Within PBEsol, Sc3Pt2Zn in P4/mmm (remark: doubtful) is found to have a density of states within about 0.2 eV of the Fermi level of 0.553 states/eV per atom.
WCu2Ni in I4/mmm was studied in HSE06, where its calculated band gap equals 0.00 eV.
K4ZnSb2 in R-3m (-1% biaxial strain in the (10-10) plane) was studied in PET-OMAD-S+D3(BJ) (machine-learned potential), where its lowest optical phonon at the zone centre (negative if imaginary) equals 19.61 cm⁻¹.
CuAuCdGeS3Te in P1 was studied in vdW-DF-C09, where its hole mass (harmonic mean over directions) equals 0.574 m_e.
Within v2-sregTM, chalcopyrite ZnGeP2 in I-42d (+1.2% biaxial strain in the (001) plane) is found to have a calculated band gap of 1.27 eV. In the lab, unstrained ZnGeP2 (chalcopyrite, I-42d) shows a band gap of 2.2 eV (298 K).
Within PET-OMat-S (machine-learned potential), HgO in P63mc is found to have a volume of 18.7 Å³/atom. When HgO (Imm2) is measured, the volume is 16.13 Å³/atom (diffraction).
CaO4 in P2/m was studied in r2SCAN+D3(BJ), where its lowest optical phonon at the zone centre (negative if imaginary) equals 78.76 cm⁻¹.
Pb2Se3S in Pm was studied in SG4, where its energy of formation equals -0.22 eV/atom.
HfZr3C2N2 in Pmmm was studied in HSE06, where its density of states within about 0.2 eV of the Fermi level equals 0.186 states/eV per atom.
Within GW (G0W0@HSE06), In2BiSbS6 in Pmn21 (-0.75% biaxial strain in the (100) plane) is found to have a calculated smallest direct gap of 2.632 eV.
Within BEEF-vdW, Ni5SiAs in P4/mmm is found to have an energy of formation of -0.33 eV/atom.
Sn2Si5C in Cmm2 was studied in PET-MAD-S 1.6 (machine-learned potential), where its energy of formation equals 0.34 eV/atom.
Within PBEsol, KNaPH in P3m1 is found to have a bulk modulus of 19 GPa.
Within r²SCAN, hcp Hf in P63/mmc (+0.5% biaxial strain in the (10-10) plane) is found to have an electron-phonon coupling constant λ of 0.387 and an electrons' mean free path at 300 K of 5.396 nm. Experiment gives unstrained Hf (P63/mmc) an electron–phonon coupling constant of 0.34 (by McMillan's formula, from Tc and Debye temperature, mu* = 0.13).
Cd3ZnSeTe3 in R3m was studied in PET-OMAD-S (machine-learned potential) (remark: without LO-TO splitting), where its top optical phonon equals 213 cm-1.
Mg2GeO4 in Fd-3m was studied in HSE06, where its calculated band gap equals 5.25 eV. Experimentally, Mg2GeO4 (spinel, Fd-3m) has an optical gap of 5.1 eV (film, spectroscopic ellipsometry).